Zn4Ir2Ru2ScMg3 (Cm) was studied in PET-OMat-S (machine-learned potential), where its volume equals 15.4 A^3/atom.
Cr(V) in VHfF6 (Fm-3m) (1 in 4) was studied in r²SCAN+rVV10, where its cell spin magnetic moment equals 13 μB and its maximum site-projected spin moment equals 3.421 μB.
PbZnBa (Cmcm) was studied in SevenNet-l3i5 (machine-learned potential), where its volume equals 34.1 A^3/atom. In experiments on PbZnBa (P63/mmc), the volume is 32.34 Å³/atom (diffraction).
Within SOGGA, Hg2Au5Pd2 (C2/m) is found to have a mean density of states in a window of roughly ±0.4 eV centred on E_F of 0.332 states/eV per atom.
Within r²SCAN+SOC, a neutral W vacancy (site 1 of 3) in TaW5Mo6 (Immm) (24-atom cell, from the pure elements) (remark: doubtful: it includes the strain energy of another functional's geometry) is found to have a formation enthalpy of 4.01 eV.
Within GGA-PBEsol, a (100) film of CaVO3 (about 8 Å thick) is found to have a mean density of states in a window of roughly ±0.2 eV centred on E_F of 0.290 states/eV per atom, a spin polarization P close to the Fermi level of 44.50 % and a maximum site-projected spin moment of 0.869 μB.
A nanosheet of Sb2SSe2 (R3m) (2 layers) was studied in TASK (remark: doubtful), where its E_vac − E_CBM equals 4.94 eV.
Within vdW-DF3-opt1, Cu(Pd) (site 1 of 3) in ZnPd4Sr2P3 (P-4m2) (1 in 16) is found to have a substitution energy of 0.55 eV.